Simulation summary

## Zr3W2 (I4/mmm)
PET-MAD-S 1.6 (machine-learned potential) results
bulk modulus B0: 95 GPa

## CsCl-type NiAl
HSE03 results
density of states within about 0.2 eV of the Fermi energy: 0.308 states/eV per atom
average vF: 9.887 10⁵ m/s

## HfPd₄Al₃ (R3̄m), (0001) plane strained biaxially by -1%
PBEsol results
average volume per atom: 15.0 Å^3/atom

## GeSi₅ (P3̄m1), uniaxial [0001] strain of +1%
PBEsol results
average volume per atom: 20.7 Å^3/atom

## tetrataenite (FeNi)
PBEsol results
crystal density: 8.835 g cm⁻³
average nearest-neighbor distance: 2.468 angstrom
unit cell dimension a: 2.468 angstrom
length of lattice vector c: 3.535 angstrom
avg. NN distance at the Ni site (12 neighbors): 2.478 angstrom
observed: a = 2.533, c = 3.582 Å (diffraction); FeNi (tetrataenite, P4/mmm): density 8.28 g/cm³

## HgZn3Se4 (I-42m)
PBEsol results
average volume per atom: 23.9 Å^3/atom

## Mg₄SeSTe₂ (P1)
DD-RSH-CAM results
theoretical VBM–CBM gap: 3.22 eV

## Nb2MoN3 (I4/mmm)
PET-OMat-S (machine-learned potential) results
formation energy from the elements: -0.66 eV per atom